Computed values

formula & space group & case & method & result & experimental value \\
\hline
GaAlAsSb & Cm & - & PET-OMat-S (machine-learned potential) & bulk elastic modulus 54 GPa & - \\
c-Si & - & (001) slab, 10.9 Å slab, dangling bonds saturated with H & GGA-PBE & centre-to-centre vertical distance between the film's highest and lowest atoms other than hydrogen 9.509 Å; minimum interatomic distance excluding H atoms 2.353 Å & - \\
1T-PdTe2 & - & with -1% equibiaxial strain applied parallel to (0001) & r²SCAN+rVV10 & average DOS within approximately ±0.4 eV of the Fermi level 0.450 states/eV per atom & - \\
SnGe4C & P3m1 & substitutional In impurity at the Sn site (In(Sn)), 1 out of 4 & LDA & substitution energy E_sub -0.04 eV & - \\
MnP-type PdSi & Pnma & (001) surface, 9.1 Å film & GGA-PBE & WF 4.59 eV & - \\
CsCl-type AlPd & - & (110) slab, slab thickness = 6.5 Å & SevenNet-0 (machine-learned potential) & surface energy σ 1.02 J m-2 & - \\
Ru & Cmcm & - & PET-OMat-S (machine-learned potential) & average volume per atom 13.8 Å³/atom & Ru (P63/mmc): volume = 13.55 Å³/atom (diffraction) \\
ZB InP & - & (110) slab, slab thickness = 4.2 Å & GGA-PBE & surface energy σ 0.46 J m-2 & surface energy = 0.86 J/m² (single crystal, (110) face, indentation bend fracture) \\